Q: What does r²SCAN+D3(BJ)-ATM+SOC give for Cd4Sb2Te (space group I4/mmm)?
A: The volume per atom is 32.2 Å3/atom.

Q: What does PET-MAD-S 1.6 (machine-learned potential) give for NbV2Sn (space group Ama2)?
A: The volume per atom is 16.2 Å3/atom.

Q: What does MACE-MPA-0 (machine-learned potential) give for MgSiB4 (space group Immm)?
A: The volume per atom is 9.0 Å3/atom.

Q: What does PET-MAD-S 1.6 (machine-learned potential) give for Mg6SnSiNF (space group F-43m)?
A: The volume per atom is 16.2 Å3/atom.

Q: What does rev-vdW-DF2 give for MoSn3Se8 (space group P3m1)?
A: The volume per atom is 24.9 Å3/atom.

Q: What does DFT (PBEsol) give for MgAl2B6 (space group P6/mmm)?
A: The volume per atom is 8.7 Å3/atom.

Q: What does PET-OMAD-S (machine-learned potential) give for HfZr2Zn3 (space group I4/mmm) (I4/mmm order with 67% unlike pairs)?
A: The volume per atom is 17.7 Å3/atom.

Task: estimate the mBEEF result for LiP3O8 (space group C2/m).
Answer: volume per atom 11.6 Å3/atom

Task: estimate the SevenNet-l3i5 (machine-learned potential) result for Au8Ag (space group I4/mmm).
Answer: volume per atom 18.1 Å3/atom

Task: estimate the DFT (r2SCAN) result for ScAl2CNO (space group R-3m).
Answer: volume per atom 11.1 Å3/atom

Task: estimate the hybrid DFT (HSE06) result for NaAgCrO4 (space group I-4).
Answer: volume per atom 17.8 Å3/atom

Task: estimate the r²SCAN+rVV10 result for titanium diselenide (space group R-3m).
Answer: volume per atom 22.4 Å3/atom
When TiSe2 (P-3m1) is measured, the volume is 21.60 Å³/atom (diffraction).

Q: What does DFT (PBEsol) give for SnSiO3 (space group P2/c)?
A: The volume per atom is 14.7 Å3/atom.

Q: What does rMS-RPBEl give for W5Ta (space group P4/mmm)?
A: The volume per atom is 16.1 Å3/atom.

Q: What does rVV10 give for C6F6 (space group P21/c) (remark: doubtful: two programs disagree under rVV10)?
A: The volume per atom is 12.0 Å3/atom.
As measured, C6F6 (I41/a) has a volume of 12.62 Å³/atom (125 K, diffraction).

Task: estimate the DFT (PBEsol) result for ThCr2Si2-type BaPd2As2 (space group I4/mmm) (under 1.5 GPa).
Answer: volume per atom 20.2 Å3/atom

Task: estimate the DFT (PBEsol) result for RhPd7 (space group Fm-3m).
Answer: volume per atom 14.4 Å3/atom

Task: estimate the DFT (r2SCAN) result for ScAgCu2F8 (space group I-4).
Answer: volume per atom 12.2 Å3/atom

Q: What does MACE-MPA-0 (machine-learned potential) give for LaIrCoO6 (space group P312) (at 2 GPa)?
A: The volume per atom is 12.9 Å3/atom.

Task: estimate the DFT (r2SCAN) result for Zr3Bi2As (space group Cmcm).
Answer: volume per atom 23.3 Å3/atom

Q: What does DFT (PBEsol) give for AuCdGa2 (space group Cmcm)?
A: The volume per atom is 18.6 Å3/atom.

Q: What does vdW-DF3-opt2 give for carbon dioxide (space group Pbcn) (under 8 GPa)?
A: The volume per atom is 10.3 Å3/atom.
In the lab, CO2 (Pa-3) at ambient pressure shows a volume of 14.82 Å³/atom (150 K, diffraction).

Task: estimate the DFT (PBEsol) result for MnAl2Ga (space group P63/mmc) (AFM ↑↓↑↓).
Answer: volume per atom 14.5 Å3/atom

Task: estimate the N12 result for Fe4Co3Ni (space group I4/mmm).
Answer: volume per atom 11.0 Å3/atom